TM predicts that PtBi2 [C2/m] has a theoretical bandgap of 0.0 eV. In experiments on PtBi2 (β, Pa-3), the band gap is 0 eV (a metal, no gap).
HSE06+D3(BJ) predicts that C6Al2Cl10N2S4 [P-1, no. 2] has a theoretical bandgap of 1.5 eV.
DFT (r2SCAN) predicts that NiCo4Ge2 (nickel cobalt germanide) [R-3m, no. 166] ((0001) biaxial strain, ε = +1.5%) (remark: doubtful) has a theoretical bandgap of 0.0 eV.
hybrid DFT (HSE06) predicts that ScZn3AlO6 [R3m] has a theoretical bandgap of 3.9 eV.
hybrid DFT (HSE06) predicts that L12 PdCu3 [Pm-3m] (-0.75% uniaxial strain along [110]) has a theoretical bandgap of 0.0 eV. Measurements on unstrained PdCu3 (Fm-3m) find a band gap of 0 eV (a metal, no gap).
hybrid DFT (HSE06) gives ZnAsP [I212121, no. 24] (in the unit cell of CdAsP) a theoretical bandgap of 0.7 eV.
N12-SX gives Cs2RbAsF6 [Fm-3m, no. 225] a theoretical bandgap of 5.9 eV.
hybrid DFT (HSE06) predicts that MgZnPb2P4O16 [C2/m, no. 12] (in the unit cell of MgZnSn2P4O16) has a theoretical bandgap of 2.8 eV.
DFT (r2SCAN) gives Ga4P3F3 [Cm, no. 8] a theoretical bandgap of 2.5 eV.
hybrid DFT (HSE06) predicts that CrB (chromium monoboride) [P63/mmc, no. 194] has a theoretical bandgap of 0.0 eV. In the lab, CrB (orthorhombic, Bf type, Cmcm) shows a band gap of 0 eV (metallic, no gap).
OFR2 gives intermetallic WMoRuCu [Pmm2, no. 25] a theoretical bandgap of 0.0 eV.
hybrid DFT (HSE06) predicts that delafossite CuAlO2 [R-3m] (+3% uniaxial strain along [1-100], other dimensions held) has a theoretical bandgap of 3.4 eV.
SCAN gives In2GaAlSb4 (indium gallium aluminum antimonide) [Amm2, no. 38] ((001) biaxial strain, ε = +1%) a theoretical bandgap of 0.0 eV.
GW (G0W0@r2SCAN) predicts that SbSe2 [C2/m, no. 12] ((001) biaxial strain, ε = +2%) has a theoretical bandgap of 1.2 eV.
hybrid DFT (HSE06) predicts that N-diniobium pentoxide ((001) biaxial strain, ε = -3.6%) has a theoretical bandgap of 3.5 eV. Measurements on unstrained Nb2O5 (U3O8 type) find a band gap of 3.3 eV.
sX-LDA gives Ti2WS2Se4 [P3m1] (remark: doubtful: so small a gap may close between the k-points) a theoretical bandgap of 0.1 eV.
BEEF-vdW predicts that intermetallic InGa2 [I4/mmm, no. 139] ((001) biaxial strain, ε = +2%) has a theoretical bandgap of 0.0 eV.
SCAN gives Si2H7NS [Cc, no. 9] (under biaxial strain of +1.5% in the (001) plane, other dimensions fixed) a theoretical bandgap of 3.3 eV.
LAK gives c-titanium disulphide (remark: doubtful: so small a gap may close between the k-points) a theoretical bandgap of 0.0 eV. Experiment gives TiS2 (P-3m1) a band gap of 0.3 eV (give or take 0.1, an indirect gap, at an unstated temperature, by angle-resolved photoemission, on a nearly stoichiometric sample).
TPSS predicts that CaNi3Si2 [P6/mmm] (+2% biaxial strain in the (10-10) plane) has a theoretical bandgap of 0.0 eV.
r2SCAN+D3(BJ) predicts that InAsS2 [R-3m, no. 166] has a theoretical bandgap of 0.0 eV.
DFT (PBEsol) gives intermetallic La2Cu3ZnSn4 [P-4m2, no. 115] a theoretical bandgap of 0.0 eV.
hybrid DFT (HSE06) gives BaCa2GaO4F [I4/mcm] (-2% biaxial strain in the (001) plane) a theoretical bandgap of 6.1 eV.
DFT (r2SCAN) gives intermetallic CoIn2 [Fddd, no. 70] a theoretical bandgap of 0.0 eV.
DFT (LDA) gives tetragonal trizinc diphosphide (under uniaxial strain of +2.4% in the [001] direction, other dimensions fixed) a theoretical bandgap of 0.2 eV. In the lab, unstrained Zn3P2 (tetragonal, P42/nmc) shows a band gap of 1.5 eV (direct).
vdW-DF-cx predicts that PbH3BrClF [Pnma, no. 62] (in the unit cell of SnH3BrClF) has a theoretical bandgap of 2.6 eV.
hybrid DFT (HSE06) predicts that PtAgO2 (platinum silver oxide) [P2/m, no. 10] has a theoretical bandgap of 1.6 eV.
DFT (r2SCAN) predicts that Y5SiSe4 [I4/m, no. 87] has a theoretical bandgap of 0.0 eV.
hybrid DFT (HSE06) predicts that orthorhombic barium silicide (at 6 GPa) has a theoretical bandgap of 1.1 eV. In the lab, BaSi2 (Pnma) at ambient pressure shows a band gap of 1.24 eV (diffuse reflectance).
DFT (LDA) gives intermetallic Ru2Ir3Co [Amm2, no. 38] (under uniaxial strain of +2% in the [100] direction, other dimensions fixed) a theoretical bandgap of 0.0 eV.
hybrid DFT (HSE06) predicts that Ca4ZnPb2 [R-3m] has a theoretical bandgap of 0.0 eV.
hybrid DFT (HSE06) gives Fe6Co [R-3m] a theoretical bandgap of 0.0 eV.